Calculated properties

* Mg₇MnO₈ (No. 123), +1% axial strain in the [110] direction: DFT-PBEsol calculated band gap 0.0 eV
* NaDySSe (R3m): DFT-PBEsol formation energy -1.7 eV/atom
* La₆GdSe₈ (No. 225), (001) plane strained biaxially by -1.2%: DFT (r2SCAN) (remark: doubtful) spin polarisation near the Fermi level -5.82 %
* MoCo₃ (No. 139): DFT (r2SCAN) formation energy 0.1 eV/atom; vs experimental value: MoCo3 (P63/mmc): formation enthalpy -21.2 kJ/mol (298 K, solid-electrolyte emf data)
* MnFePtPd (Imm2): MACE-MPA-0 (machine-learned potential) volume 14 Å³/atom
* Pb2Cd3SnS6 (P3m1): M06-SX volume 23 Å³/atom
* FeCo₂Ni (No. 139): BLYP formation energy 0.0 eV/atom
* Cu2Al2SSe3 (P1): PET-OMat-S+D3(BJ) (machine-learned potential) formation energy -0.6 eV/atom
* YMnFeGe₂ (No. 119), (001) plane strained biaxially by +1.5%: DFT-PBEsol density of states within about 0.2 eV of the Fermi level 0.443 states/eV per atom, spin polarisation near the Fermi level -5.03 %, largest spin moment on one atom 2.396 μB, magnetocrystalline anisotropy (positive for an easy axis) 0.084 meV/atom, magnetocrystalline anisotropy per volume (positive for an easy axis) 0.839 MJ/m³, orbital moment of the most magnetic element 0.024 μB
* Mg₂PbF₆ (No. 162): DD-RSH-CAM calculated band gap 9.4 eV
* Ga₂As₂Se₃Te₃ (No. 10), -1% axial strain in the [010] direction: DFT (r2SCAN) mean transverse strain 0.539 %
* SiP2O6F2 (P-3): rev-vdW-DF2 mean electron effective mass 0.56 m_e
* W₂MoSe₆ (No. 187): optB88-vdW mean electron effective mass 0.83 m_e
* RbMoO₃Cl (No. 11): MACE-MPA-0 (machine-learned potential) lowest optical phonon at the zone centre (negative if imaginary) 34.44 cm⁻¹
* Al₂SbP (No. 122): hybrid DFT (HSE06) calculated smallest direct gap 1.353 eV, median energy of the optical transitions 4.990 eV
* bismuth selenoiodide (BiSeI) (No. 11), (100) plane strained biaxially by -0.5%: r2SCAN+D3(BJ) volume 36 Å³/atom; vs experimental value: unstrained BiSeI (Pnma): volume 32.34 Å³/atom (293 K, diffraction)
* Ba3BiO (Pm-3m), +2% biaxial strain in the (111) plane, other dimensions held: SCAN density of states within about 0.2 eV of the Fermi level 0.545 states/eV per atom
* Zr₂Sn (No. 194): AM05 density of states within about 0.2 eV of the Fermi level 0.446 states/eV per atom
* CsKInBi (No. 160), at 0.5 GPa: BLYP hole mass (harmonic mean over directions) 0.654 m_e
* Ba₂Al₂P₂O (No. 139), with the lattice vectors of Ba₂Sc₂P₂O: hybrid DFT (HSE06) calculated band gap 0.0 eV
* NaSbTe₂ (No. 1), P1 chemical order, 58% hetero-pairs: DFT (r2SCAN) (remark: doubtful) mean electron effective mass 0.30 m_e
* Mn₅Ga₂Si (No. 139): DFT (r2SCAN) net magnetic moment 0.0 μB/atom
* NbSi6C3Ge4 (R3m): DFT-PBEsol density of states within about 0.4 eV of the Fermi level 0.283 states/eV per atom
* MgCd₂Y₃Au₂Ag (No. 38), Amm2 chemical order, 67% hetero-pairs: DFT-PBEsol calculated band gap 0.0 eV
* PtNi₃SiGe (No. 187): rSCAN density of states within about 0.2 eV of the Fermi level 0.572 states/eV per atom
* C₃ClN (No. 11), at 3 GPa: HSE06+BSE binding energy of the lowest direct exciton 1.914 eV, refractive index at 589 nm with excitons 2.104
* MnAgCuAl (No. 216), (001) plane strained biaxially by -1%: DFT-PBEsol density of states within about 0.2 eV of the Fermi level 0.341 states/eV per atom, mean Fermi velocity 7.644 10⁵ m/s, spin polarisation near the Fermi level -7.84 %, largest spin moment on one atom 3.530 μB, magnetocrystalline anisotropy (positive for an easy axis) -0.002 meV/atom, magnetocrystalline anisotropy per volume (positive for an easy axis) -0.025 MJ/m³
* Nb4LiAlC2 (P-6m2): PET-OMat-S (machine-learned potential) elastic constant C44 33.64 GPa, Poisson's ratio (Hill average) 0.241, longitudinal speed of sound in a polycrystal 5.275 km/s, transverse speed of sound in a polycrystal 3.083 km/s, elastic Debye temperature 409.2 K
* Cd2N (Pbcn): DFT (r2SCAN) volume 17 Å³/atom
* Mg₄S₂SeTe (No. 156), (0001) plane strained biaxially by +2%: MACE-MPA-0 (machine-learned potential) energy relative to the unstrained cell 4.714 meV/atom, mean in-plane stress, positive in tension 1.381 GPa
* YTa4Mn5 (P4/mmm): PET-OMat-S (machine-learned potential) lowest optical phonon at the zone centre (negative if imaginary) 43.12 cm⁻¹
* Zr6W (R-3): PET-OMat-S (machine-learned potential) volume 22 Å³/atom